Calculated properties

Ba2Ce2Th3O11 in R-3m was studied in r2SCAN+U, where its formation enthalpy equals -3.82 eV atom⁻¹.
CHCl3 in Pnma was studied in r2SCAN+D4, where its net spin moment equals 0.00 μB per atom.
Rb2MnI4 in P21/m was studied in r2SCAN+rVV10, where its ρ equals 4.02 g/cc, its energy relative to competing phases equals -3 meV/atom and its E_coh per atom equals 2.90 eV atom⁻¹.
Fe3O2F4 in Amm2 was studied in r2SCAN+U, where its ρ equals 4.47 g/cc and its energy relative to competing phases equals 36 meV/atom.
Within r²SCAN, BaCo2P4 in I4/mmm is found to have a largest site-resolved magnetic moment of 0.66 μ_B, a net magnetization of 0.00 T, an absolute value of the spin polarization at EF of 0.0 % and an E(lowest non-FM order) − E(FM) of -4 meV per magnetic atom.
Within r²SCAN, TlV2Se2F in P4/mmm is found to have a largest site-resolved magnetic moment of 2.04 μ_B, a net magnetization of 0.00 T and an E(lowest non-FM order) − E(FM) of -351.7 meV per magnetic atom.
Within r²SCAN, LiMnSe2 in P-6m2 is found to have a ρ of 4.20 g/cc, an energy relative to competing phases of 131 meV/atom, an E_coh per atom of 3.36 eV atom⁻¹ and an electronic DOS g(EF) of 0.35 per eV per atom.
Within r2SCAN+U, rhombohedral La2NiMnO6 in R-3 is found to have a ρ of 6.96 g/cc.
YInO2 in P63/mmc was studied in PBE, where its formation enthalpy equals -2.31 eV atom⁻¹.
LiMnVO4 in Imma was studied in r2SCAN+rVV10, where its formation enthalpy equals -2.47 eV atom⁻¹.
Within PBE, GdScN2 in R-3m is found to have a volume of 13.4 Å3/atom.
C2HO2NS2 in P21/c was studied in r2SCAN+D4, where its energy relative to competing phases equals 119 meV/atom.
Bi3SbO7 in P-1 was studied in DD-r2SCANH with spin-orbit coupling, where its DD-r²SCANH direct–fundamental gap difference Eg,dir − Eg equals 0.09 eV.
K2PbCuCl6 in P21/c was studied in r2SCAN+rVV10, where its ρ equals 3.55 g/cc, its energy relative to competing phases equals 49 meV/atom and its E_coh per atom equals 3.26 eV atom⁻¹.
Sr6Au2N3Cl in P-3m1 was studied in HSE06, where its calculated Eg (direct) equals 1.29 eV.
Within r2SCAN+U+rVV10, NaMnO2 in Cmc21 is found to have a ρ of 4.25 g/cc and an energy relative to competing phases of 36 meV/atom. Experimentally, NaMnO2 (β, Pmmn) has a density of 4.2 g/cm³.
Within r2SCAN+rVV10, chalcopyrite AgAlS2 in I-42d is found to have a volume of 21.0 Å3/atom. In experiments on it, the volume is 20.80 Å³/atom (diffraction).
Within r2SCAN+rVV10, K3AuO in Pm-3m is found to have a calculated energy band gap of 0.64 eV.
Within r²SCAN, TeO2 in Pna21 is found to have a net spin moment of 0.00 μB per atom.
Within r2SCAN+rVV10, UOF2 in P63/mmc is found to have a largest site-resolved magnetic moment of 1.67 μ_B, a net magnetization of 0.00 T and an E(lowest non-FM order) − E(FM) of -3 meV per magnetic atom.
Within r2SCAN+U, Fe5O5F3 in P1 is found to have a net spin moment of 1.00 μB per atom.
V6GeSe in Pm-3 was studied in PBE, where its bulk modulus equals 186 GPa.
Within r2SCAN+U, NbV3O6 in P21 is found to have a largest site-resolved magnetic moment of 1.95 μ_B, a net magnetization of 0.00 T and an E(lowest non-FM order) − E(FM) of -102 meV per magnetic atom.
Within PBEsol+DMFT at 600 K with a fixed double counting, paramagnetic, Mn4Al5Si3 in P4mm (double counting: fixed, kelvin: 600) is found to have an Eg (DMFT, paramagnetic) of 0.0 eV, a DMFT mass renormalization of 1.5, a Sommerfeld coefficient γ per formula unit from DMFT of 32.3 mJ/(mol K²), a maximum single-axis long-lived local moment of the paramagnetic phase from DMFT of 0.5 μ_B and a largest DMFT instantaneous local moment m_inst along the spin quantisation axis of 1.85 μ_B.